DFT results

Measurements on CaV2O6 (C2/m) find a static permittivity of 10.2 (ceramic, microwave frequency).
Q: What does r²SCAN0 give for calcium metavanadate (C2/m)?
A: The static relative permittivity is 9.9.

When Tl3PS4 (Pnma) is measured, the volume is 26.53 Å³/atom (diffraction).
Task: estimate the r²SCAN-L result for thallium tetrathiophosphate (Pnma).
Answer: atomic volume 28.0 Å³/atom

Q: What does HSE give for manganocolumbite (manganese niobate)?
A: The E_form is -2.64 eV atom⁻¹.

In the lab, CaTa2O6 (phase not stated) shows a band gap of 4.0 eV.
Q: What does r²SCAN give for aeschynite-type calcium metatantalate?
A: The calculated band-gap energy is 4.09 eV.

Q: What does rVV10 give for Cl1 Nb1 O8 Pb2 Se2 (P21)?
A: The a-axis lattice constant is 8.534 angstrom, the unit-cell edge length b is 5.486 angstrom, the cell parameter along the c axis is 10.797 angstrom and the beta is 111.26 deg.

As measured, BeO (P63mc) has a longitudinal speed of sound of 12.4 km/s, a transverse speed of sound of 7.279 km/s (wurtzite, 298 K, Hill average from single-crystal constants, ultrasonic pulse) and a Debye temperature of 1173 K (approximate).
Q: What does PBE+D3 give for wurtzite beryllia (P63mc)?
A: The longitudinal sound velocity is 11.9 km/s, the transverse sound velocity vt is 7.23 km/s and the T_Debye is 1250 K.

When CaMg(CO3)2 (R-3) is measured, the refractive index is 1.6 (dolomite, average index) and the size of the birefringence is 0.179 (dolomite, at 589 nm, uniaxial negative).
Task: estimate the revPBE+D3 result for dolomite (calcium magnesium carbonate) (remark: of the electrons alone, at long wavelengths).
Answer: refractive index n 1.66 and double refraction 0.190

Experimentally, LuSi (Cmcm) has a = 4.15, c = 3.75 Å (on the paper's own axes).
Q: What does rev-vdW-DF2 give for LuSi (Cmcm)?
A: The a-axis lattice constant is 4.130 angstrom, the unit-cell edge length b is 10.225 angstrom and the cell parameter along the c axis is 3.743 angstrom.

Task: estimate the r²SCANh result for I5 La1 O16 V1 (P21/c).
Answer: E_form -1.01 eV atom⁻¹

Experimentally, Mo1 O7 Se1 Zn2 (P21) has a volume of 13.87 Å³/atom (293 K, diffraction).
Q: What does AM05 give for Mo1 O7 Se1 Zn2 (P21)?
A: The atomic volume is 14.3 Å³/atom.

Task: estimate the GGA-PBE result for Li3BO3 (P21/c).
Answer: E_form -2.26 eV atom⁻¹

In the lab, Al1 C3 Ta4 (P63/mmc) shows a shear modulus of 132 GPa (β, 413 MAX phase), a Young's modulus of 324 GPa and a Poisson's ratio of 0.23 (β).
Task: estimate the vdW-DF3-opt2 result for Al1 C3 Ta4 (P63/mmc).
Answer: aggregate shear modulus 155 GPa, Young's modulus (isotropic average) 384 GPa, isotropic Poisson's ratio 0.237, second-order elastic constant C11 452 GPa, second-order elastic constant C12 153 GPa and second-order elastic constant C13 151 GPa

Q: What does B3LYP give for antiperovskite MgNi3C?
A: The E_form is -0.14 eV atom⁻¹.

In experiments on MgSiO3 (R-3), the bulk modulus is 212 GPa (ilmenite, 300 K).
Q: What does MS2 give for akimotoite (magnesium metasilicate) (R-3)?
A: The compression modulus is 211 GPa.

Task: estimate the r²SCAN result for tetraindium triselenide (Pnnm).
Answer: atomic volume 28.6 Å³/atom

Q: What does r²SCAN+rVV10 give for perovskite potassium cobalt trifluoride (Pm-3m)?
A: The E_form is -2.65 eV atom⁻¹.

Q: What does vdW-DF-cx give for Bi4 Ce3 Pd3 (I-43d)?
A: The longitudinal sound velocity is 3.61 km/s, the transverse sound velocity vt is 1.91 km/s and the T_Debye is 219 K.

When PdTe2 (P-3m1) is measured, the volume is 23.90 Å³/atom (113 K, diffraction).
Task: estimate the r²SCAN0 result for palladium ditelluride (P-3m1).
Answer: atomic volume 24.8 Å³/atom

Q: What does revPBE+D3 give for potassium triniobate (Cmcm)?
A: The E_form is -2.50 eV atom⁻¹.

Experiment gives NiP2 (C2/c) a band gap of 0.5 eV (monoclinic, polycrystal, thermal gap, extrapolated to 0 K, resistivity versus temperature).
Q: What does r²SCAN with independent particles and HSE06's gap, where absorption reaches 1 per μm give for monoclinic nickel diphosphide (geometry: r2SCAN) (remark: by direct transitions alone, 0.41 eV above the indirect gap)?
A: The calculated Eg (optical) is 1.50 eV.

Experimentally, AlAs (F-43m) has a zone-centre TO phonon of 364 cm⁻¹ (300 K).
Q: What does r²SCAN-L give for aluminum arsenide?
A: The ωTO(Γ) is 354 cm^-1.

When Bi2ZnB2O7 (phase not stated) is measured, the band gap is 3.03 eV.
Q: What does G₀W₀@PBE give for Bi2ZnB2O7 (Pba2) (on the r2SCAN structure)?
A: The calculated band-gap energy is 4.12 eV.

Q: What does AM05 give for lutetium manganite (P63cm)?
A: The aggregate shear modulus is 76.1 GPa, the Young's modulus (isotropic average) is 198 GPa, the isotropic Poisson's ratio is 0.303, the second-order elastic constant C11 is 228 GPa, the second-order elastic constant C12 is 115 GPa and the second-order elastic constant C13 is 128 GPa.

Experimentally, Al2 Mg3 O12 Si3 (Ia-3d) has a formation enthalpy of -6286.5 kJ/mol (pyrope, 298 K).
Task: estimate the r²SCAN+D4 result for Al2 Mg3 O12 Si3 (Ia-3d).
Answer: E_form -3.16 eV atom⁻¹

Experimentally, LaB6 (Pm-3m) has a volume of 10.26 Å³/atom (diffraction).
Q: What does HSE06+D3 give for lanthanum hexaboride (Pm-3m)?
A: The atomic volume is 9.9 Å³/atom.

Q: What does PBE0 give for Yb2Ni12P7 (P-6)?
A: The μ_spin(Ni) is 0.00 μB.

Task: estimate the r²SCAN0 result for palladium thiophosphate (P-3m1) (structure from r2SCAN with the rVV10 vdW correction).
Answer: calculated direct gap Eg^dir 3.68 eV

Experimentally, SrAl2O4 (P21) has a = 8.447, b = 8.816, c = 5.163 Å (diffraction, on the paper's own axes).
Task: estimate the GGA-PBEsol result for strontium aluminate (P21).
Answer: a-axis lattice constant 5.167 angstrom, unit-cell edge length b 8.799 angstrom and cell parameter along the c axis 8.426 angstrom

When MnPS3 (C2/m) is measured, a = 6.077, b = 10.55, c = 6.805 Å (monoclinic layered, powder XRD, on the paper's own axes).
Q: What does rVV10 give for MnPS3 (C2/m)?
A: The a-axis lattice constant is 6.071 angstrom, the unit-cell edge length b is 10.526 angstrom, the cell parameter along the c axis is 6.744 angstrom and the beta is 107.31 deg.

Measurements on Fe3 Y1 (R-3m) find a = 5.133, c = 24.6 Å (PuNi3 type).
Task: estimate the r²SCAN result for Fe3 Y1 (R-3m).
Answer: cell parameter along the c axis 24.361 angstrom

In experiments on PbF2 (Fm-3m), the volume is 17.46 Å³/atom (diffraction).
Task: estimate the revTPSS result for cubic lead difluoride.
Answer: atomic volume 17.4 Å³/atom

In the lab, HgGa2S4 (I-4) shows a volume of 22.21 Å³/atom (diffraction).
Task: estimate the revPBE result for defect chalcopyrite HgGa2S4 (I-4).
Answer: atomic volume 24.6 Å³/atom